Simulation summary

Task: estimate the DFT-LDA result for epsilon-InSe.
Answer: volume 28.2 A^3/atom

Task: estimate the DFT-LDA result for ReO3-type F3Fe (Pm-3m, no. 221) (+1.6% (001) biaxial strain).
Answer: volume 14.1 A^3/atom
When unstrained F3Fe (R-3c) is measured, the volume is 12.98 Å³/atom (diffraction).